First-principles data

We ran PBEsol on neutral Mn_{P} in CaMnRhP2 (I-4m2, #119) (25-atom supercell) (remark: doubtful) and found that its density of states within about 0.4 eV of the Fermi level is 0.619 states/eV per atom, its spin polarisation near the Fermi level is 10.48 %, its net spin moment of the cell is 1.774 μB and its largest spin moment on one atom is 2.631 μB.
We ran PET-OMAD-S (machine-learned potential) on a neutral Hf vacancy in HfZrRuRh (F-43m) (32-atom cell, from the pure elements) and found that its formation energy is 2.36 eV.
We ran PBEsol on a (101) film of Ba4CaZn (roughly 8 angstroms thick, using the ordered phase's crystallographic axes, outermost barium atoms replaced by lanthanum) and found that its work function is 2.67 eV.
We ran PBEsol on ordered CdS0.75Se0.25 (Cm, #8) (remark: doubtful) and found that its mean electronic relative permittivity is 6.715 and its long-wavelength refractive index (mean over directions) is 2.591. In the lab, CdS0.75Se0.25 (alloy, P63mc) shows a refractive index of 2.32 (film, transmission).
We ran HSE06 on neutral V_{In} (site 2 of 2) in In4Al3Sb7 (Imm2, #44) (28-atom supercell) and found that its computed widest gap near the Fermi level is 0.529 eV and its computed gap between filled and empty levels is 0.000 eV.
We ran HSE03 on Pt3O4 (triplatinum tetroxide) (Pm-3n, #223) and found that its density of states within about 0.4 eV of the Fermi level is 0.405 states/eV per atom.
When neutral O_{i} in La3Pt2Zn4 (C2/m, #12) (27-atom supercell, referenced to the pure elements) is calculated with MACE-MPA-0 (machine-learned potential), the formation energy is -4.03 eV.
When a (100)-oriented Ti4Nb4Rh surface (I4/mmm, #139) (d_slab = 9.6 Å) is calculated with r2SCAN+D3(BJ), the work function is 3.43 eV.